DFT results

triclinic AgAlP<sub>2</sub>Se<sub>5</sub>S [P1] / GW (G0W0 from PBEsol) / calculated minimum direct band gap 2.426 eV
trigonal LiSrZnF<sub>6</sub> [P312], +0.75% biaxial strain parallel to (0001) / WC / lowest q = 0 optical phonon frequency ν<sub>opt</sub> (minus sign if imaginary) 70.10 cm-1
NiRe2O8 [P-3m1] / r2SCAN+rVV10+SOC / largest local spin magnetic moment μ<sub>spin</sub> 1.697 Bohr magnetons / magnitude of the largest atomic orbital magnetic moment 0.111 Bohr magnetons
tetragonal GdIr<sub>2</sub>Ga<sub>2</sub> [I4/mmm] / GGA-PBEsol / net magnetization 1.4 μB/atom
tetragonal TiTaW<sub>2</sub>Mo<sub>4</sub> [P4/mmm] / EAM (force field) (remark: without LO-TO splitting) / ω<sub>max</sub>(Γ) 287 cm-1
triclinic Ba<sub>2</sub>Te<sub>2</sub>SeS [P1], +1.2% biaxial strain parallel to (001) / HSE / calculated minimum direct band gap 1.615 eV / elastic strain energy 1.552 meV per atom / mean biaxial stress (tension positive) 0.566 GPa
rhombohedral CdHgSSe [R3m] / mBEEF (remark: doubtful: the gap is so narrow that the bands may be inverted) / direction-averaged hole mass m<sub>h</sub> (harmonic mean) 0.103 mₑ
tetragonal Ru<sub>3</sub>ZnSi<sub>2</sub> [P4/mmm] / SCAN / electronic DOS in a window of about ±0.2 eV centered on the Fermi energy 0.597 states/eV per atom
trigonal BaSi2 [P-3m1], at 0.5 GPa / HSE03 / electronic DOS in a window of about ±0.2 eV centered on the Fermi energy 0.222 states/eV per atom / average Fermi velocity 6.198 10⁵ m/s
monoclinic Ba<sub>3</sub>SrCu<sub>4</sub>Sb<sub>4</sub> [C2/m] / SevenNet-l3i5 (machine-learned potential) / formation energy per atom -0.7 eV atom⁻¹
orthorhombic CaYZn<sub>2</sub>Ga<sub>4</sub> [Amm2] / PET-OMat-S (machine-learned potential) / bulk modulus K 60 GPa
orthorhombic Mg<sub>5</sub>CdTe<sub>3</sub>Se<sub>3</sub> [Pmm2] / revTPSS (remark: doubtful: it includes the strain energy of another functional's geometry) / formation energy per atom -1.0 eV atom⁻¹
orthorhombic SrAgIn [Imm2] / GGA-PBEsol / Θ<sub>D</sub> (elastic) 197.5 K
VMoSiGe3 [Cm] / HSE12 / calculated bandgap energy 0.0 eV
tetragonal In<sub>4</sub>C<sub>2</sub>SSe [I-4] / GGA-PBEsol / bulk modulus K 82 GPa
rhombohedral Sc<sub>2</sub>IrNi<sub>3</sub> [R-3m] / r²SCAN / electronic DOS in a window of about ±0.2 eV centered on the Fermi energy 0.915 states/eV per atom / intraband plasma frequency ω<sub>p</sub> (isotropic average) 3.879 eV / unscreened plasma energy in the basal plane 3.876 eV / free-carrier plasma energy in the c direction 3.885 eV / directionally averaged resistivity–mean free path product 10.48 10⁻¹⁶ Ω m² / resistivity–mean free path product in the basal plane 10.39 10⁻¹⁶ Ω m²
trigonal Al<sub>4</sub>AsN<sub>3</sub> [P3m1] / GGA-PBEsol / V/N 13 Å3/atom
cubic Ca<sub>4</sub>Sc<sub>6</sub>O<sub>13</sub> [I-43m] / r²SCAN / effective mass of electrons 0.57 mₑ
tetragonal Rb<sub>2</sub>CrH<sub>5</sub> [P4/mmm] / r2SCAN+SOC (remark: not the ground state) / calculated bandgap energy 1.8 eV
AuInTe2 [I-42d] / LDA / formation energy per atom -0.2 eV atom⁻¹
hexagonal TiTe<sub>2</sub> (titanium(IV) telluride) [P6<sub>3</sub>mc], +4.5% biaxial strain parallel to (0001) / LDA / calculated bandgap energy 0.0 eV; vs measured: unstrained TiTe2 (P-3m1): band gap = 0 eV (metallic, no gap)
CaAs2O6 [C2/m] / optPBE-vdW / effective mass of electrons 0.53 mₑ
YScSb [P4/nmm] / r²SCAN / ρ(300 K) 48 uOhm cm
Al3BN2P2 [P-4m2], at 12 GPa / PBEsol+D3(BJ) (remark: doubtful: the gap is so narrow that the bands may be crossed or inverted) / calculated minimum direct band gap 0.258 eV
MgLaNS [P4/mmm] / r²SCAN / formation energy per atom -1.5 eV atom⁻¹
rhombohedral CaAl<sub>2</sub>P<sub>2</sub> [R-3m] / N12-SX / V/N 21 Å3/atom
Lu2O2Te [P-3m1], -1% biaxial strain in the (10-10) plane / r²SCAN (remark: without LO-TO splitting) / ω<sub>max</sub>(Γ) 487 cm-1
SrHgAsI [R-3m] / HISS / calculated bandgap energy 0.0 eV
K4Au4Se3S [Pm] / r²SCAN / V/N 33 Å3/atom
Al5In3 [Amm2] / HSE / formation energy per atom 0.2 eV atom⁻¹
tetragonal Ti<sub>2</sub>ZrVGe<sub>2</sub> [P-4m2], (001) in-plane biaxial strain of -1.5%, no out-of-plane cell relaxation / PET-OMat-S (machine-learned potential) / elastic strain energy 6.617 meV per atom / mean biaxial stress (tension positive) -4.266 GPa
tetragonal MgHgSi<sub>2</sub>Sb<sub>4</sub> [I-4] / PET-OMAD-S (machine-learned potential) / G<sub>H</sub> 18.55 GPa / E<sub>Hill</sub> 49.20 GPa / elastic stiffness constant C<sub>11</sub> 64.21 GPa / elastic stiffness constant C<sub>12</sub> 39.66 GPa / elastic stiffness constant C<sub>13</sub> 39.42 GPa / elastic stiffness constant C<sub>33</sub> 59.75 GPa